InOF (Fddd): theory against experiment

Volume
- calculated, HSE06: 12.61 Å³/atom
- calculated, r²SCAN: 12.62 Å³/atom
- calculated, SevenNet-0+D3(BJ) (machine-learned potential): 12.96 Å³/atom
- calculated, r2SCAN+rVV10: 12.51 Å³/atom
- calculated, PBEsol: 12.65 Å³/atom
- calculated, r2SCAN+D3(BJ)-ATM: 12.55 Å³/atom
- calculated, PET-OMat-S (machine-learned potential): 13.19 Å³/atom
- calculated, PBE: 13.15 Å³/atom
- calculated, vdW-DF-C09: 12.97 Å³/atom
- lab: 12.48 Å³/atom (diffraction)

Density
- calculated, r²SCAN: 6.57 g/cm³
- calculated, r2SCAN+rVV10: 6.63 g/cm³
- calculated, PBEsol: 6.25 g/cm³
- calculated, HSE06: 6.58 g/cm³
- calculated, PBE: 6.303 g/cm³
- lab: 6.6 g/cm³